{"compound": "Ti2HfMoC4", "space_group": "P2/m, No. 10", "method": "DFT-r2SCAN", "lattice constant a [Å]": 5.393, "lattice constant b [Å]": 3.118, "lattice constant c [Å]": 5.407, "density [g/cm³]": 8.091, "mean distance to the nearest neighbour [Å]": 2.183, "β of the conventional cell [°]": 109.2}
{"compound": "perovskite lanthanum indium oxide", "method": "DFT-PBE", "lattice constant a [Å]": 6.011, "lattice constant b [Å]": 8.346, "lattice constant c [Å]": 5.770, "density [g/cm³]": 6.923, "mean distance to the nearest neighbour [Å]": 2.232, "shortest distance from O to its first shell of neighbours [Å]": 2.188, "experiment": "a = 5.938, b = 8.214, c = 5.723 Å (295 K, X-ray diffraction, on the paper's own axes)"}
{"compound": "Li2VSe2", "space_group": "P-4m2", "system": "no spin", "method": "DFT-PBEsol", "lattice constant a [Å]": 4.029, "lattice constant c [Å]": 5.999, "density [g/cm³]": 3.799, "mean distance to the nearest neighbour [Å]": 2.473}
{"compound": "Sr2Fe3O5", "space_group": "P2/m, No. 10", "method": "PBE+U", "lattice constant a [Å]": 4.076, "lattice constant b [Å]": 3.521, "lattice constant c [Å]": 10.28, "β of the conventional cell [°]": 101.4}
{"compound": "Ge4SSe2Te", "space_group": "Pm, No. 6", "method": "r2SCAN+rVV10", "lattice constant a [Å]": 4.581, "lattice constant b [Å]": 3.844, "lattice constant c [Å]": 11.00, "density [g/cm³]": 5.212, "mean distance to the nearest neighbour [Å]": 2.527, "β of the conventional cell [°]": 90.64}
{"compound": "BaSrF2Cl2", "space_group": "R-3m, No. 166", "method": "DFT-PBE", "lattice constant a [Å]": 4.374, "lattice constant c [Å]": 28.89, "density [g/cm³]": 3.474, "mean distance to the nearest neighbour [Å]": 2.819}
{"compound": "Bi2RuFeO6", "space_group": "R3, No. 146", "system": "under biaxial strain of -2.4% in the (0001) plane", "method": "DFT-PBE", "remark": "not the ground state", "lattice constant a [Å]": 5.527, "lattice constant c [Å]": 14.38, "density [g/cm³]": 8.784, "mean distance to the nearest neighbour [Å]": 2.071, "shortest distance from Fe to its first shell of neighbours [Å]": 1.964, "longest distance from Fe to its first shell of neighbours [Å]": 2.168}
{"compound": "B3N2P", "space_group": "Amm2, No. 38", "method": "r2SCAN+D3(BJ)", "lattice constant a [Å]": 6.809, "lattice constant b [Å]": 2.736, "lattice constant c [Å]": 14.49, "density [g/cm³]": 2.249, "mean distance to the nearest neighbour [Å]": 1.561}
{"compound": "BaCrSb2", "space_group": "I4/mmm", "system": "-0.8% uniaxial strain along [001]", "method": "DFT-PBEsol", "lattice constant a [Å]": 4.335, "lattice constant c [Å]": 24.44, "density [g/cm³]": 6.261, "mean distance to the nearest neighbour [Å]": 2.986, "shortest distance from Sb to its first shell of neighbours [Å]": 2.695, "longest distance from Sb to its first shell of neighbours [Å]": 3.065}
{"compound": "Li4TeSeO8", "space_group": "Amm2", "system": "-3% biaxial strain in the (001) plane", "method": "DFT-PBEsol", "lattice constant a [Å]": 6.086, "lattice constant b [Å]": 5.664, "lattice constant c [Å]": 9.006, "density [g/cm³]": 3.876, "mean distance to the nearest neighbour [Å]": 1.812, "shortest distance from Se to its first shell of neighbours [Å]": 1.659}
{"compound": "Ba2ZrSnO6", "space_group": "P4/mmm", "system": "at 8 GPa", "method": "DFT-r2SCAN", "lattice constant a [Å]": 4.119, "lattice constant c [Å]": 8.181, "density [g/cm³]": 6.945, "mean distance to the nearest neighbour [Å]": 2.213, "mean distance from the Ba site to its 12 nearest neighbours [Å]": 2.906}
{"compound": "GdCo12C6", "space_group": "R-3m, No. 166", "method": "PBE+U", "lattice constant a [Å]": 9.299, "lattice constant c [Å]": 7.262}